Simulation summary

Q: What does r2SCAN give for triclinic Hg15Cd16RhO16Se16 in P1?
A: The average volume per atom is 21.4 A^3/atom.

Experiment gives DyMg (Pm-3m) a volume of 27.13 Å³/atom (diffraction).
Task: estimate the r2SCAN result for B2 DyMg.
Answer: average volume per atom 27.2 A^3/atom

Task: estimate the r2SCAN+rVV10 result for PrCuGe2 in Cmcm.
Answer: average volume per atom 19.3 A^3/atom

Task: estimate the r2SCAN+rVV10 result for rhombohedral In2Ta2NbSe6 in R32.
Answer: average volume per atom 23.4 A^3/atom

Task: estimate the PBEsol result for orthorhombic CaPtCu in Imma.
Answer: average volume per atom 17.1 A^3/atom

Q: What does r2SCAN give for MoOsBe4 in F-43m?
A: The average volume per atom is 9.9 A^3/atom.

Task: estimate the r2SCAN result for Sb2SiTe4 in R-3m.
Answer: average volume per atom 31.3 A^3/atom

Q: What does HSE06+D3 give for rhombohedral Mg2TeI2 in R-3m?
A: The average volume per atom is 29.1 A^3/atom.

Task: estimate the r2SCAN+rVV10 result for orthorhombic Ta3Nb2Re in Cmmm.
Answer: average volume per atom 17.1 A^3/atom

Task: estimate the r2SCAN result for hexagonal ScRuP in P-62m.
Answer: average volume per atom 14.9 A^3/atom

Task: estimate the r2SCAN result for tetragonal Zr2Ni2Hg in P4/mbm.
Answer: average volume per atom 16.9 A^3/atom

Q: What does r2SCAN+rVV10 give for orthorhombic Sc4BiS2 in Pnma?
A: The average volume per atom is 20.6 A^3/atom.

Q: What does r2SCAN+rVV10 give for monoclinic Sn2SbTe4 in C2/m?
A: The average volume per atom is 33.3 A^3/atom.

Task: estimate the r2SCAN result for tetragonal Tb4SiSe3 in I4/mmm.
Answer: average volume per atom 24.4 A^3/atom

In the lab, TaV2 (Fd-3m) shows a volume of 15.29 Å³/atom (diffraction).
Q: What does r2SCAN give for hexagonal TaV2 in P63/mmc?
A: The average volume per atom is 14.9 A^3/atom.

Task: estimate the r2SCAN result for cubic Ge3P4 in P-43m.
Answer: average volume per atom 20.4 A^3/atom

Task: estimate the r2SCAN result for 312 MAX phase Ti3GeC2.
Answer: average volume per atom 12.3 A^3/atom

Q: What does r2SCAN give for tetragonal ordered Mg0.5Cd0.25Zn0.25O in I-42m?
A: The average volume per atom is 12.8 A^3/atom.

Task: estimate the r2SCAN result for monoclinic TlGd7Mo12O48 in Cm.
Answer: average volume per atom 17.2 A^3/atom

Q: What does r2SCAN give for hexagonal MgPd6Si4 in P-6m2?
A: The average volume per atom is 14.9 A^3/atom.

In the lab, Cs2AgNbSe4 (Fddd) shows a volume of 34.89 Å³/atom (diffraction).
Q: What does r2SCAN+rVV10 give for orthorhombic Cs2AgNbSe4 in Fddd?
A: The average volume per atom is 34.5 A^3/atom.

In the lab, CdGeP2 (I-42d) shows a volume of 22.15 Å³/atom (diffraction).
Q: What does r2SCAN give for chalcopyrite cadmium germanium phosphide?
A: The average volume per atom is 22.4 A^3/atom.

When BiCrO3 (C2/c) is measured, the volume is 11.77 Å³/atom (80 K, diffraction).
Q: What does r2SCAN+rVV10 give for orthorhombic bismuth chromite?
A: The average volume per atom is 11.5 A^3/atom.

Q: What does r2SCAN give for Ag2WO4 in P-1?
A: The average volume per atom is 14.3 A^3/atom.

Q: What does HSEsol give for CaTiTeO6 in P312?
A: The average volume per atom is 12.5 A^3/atom.

Experiment gives BiCu3S3 (P212121) a volume of 19.26 Å³/atom (diffraction).
Q: What does r2SCAN+rVV10 give for wittichenite (BiCu3S3)?
A: The average volume per atom is 18.6 A^3/atom.

Q: What does r2SCAN give for NiAs-type barium oxide?
A: The average volume per atom is 20.5 A^3/atom.

Q: What does r2SCAN+rVV10 give for rhombohedral BiAsSe3 in R3m?
A: The average volume per atom is 26.0 A^3/atom.

Task: estimate the r2SCAN+rVV10 result for monoclinic ZrSe2S in P21/m.
Answer: average volume per atom 22.8 A^3/atom

Task: estimate the r2SCAN result for Y7Cu3Te12 in P1.
Answer: average volume per atom 31.3 A^3/atom

Task: estimate the r2SCAN result for Nb6IrGa in Pm-3.
Answer: average volume per atom 17.1 A^3/atom

Task: estimate the r2SCAN result for cubic Zr4Zn2O in Fd-3m.
Answer: average volume per atom 17.2 A^3/atom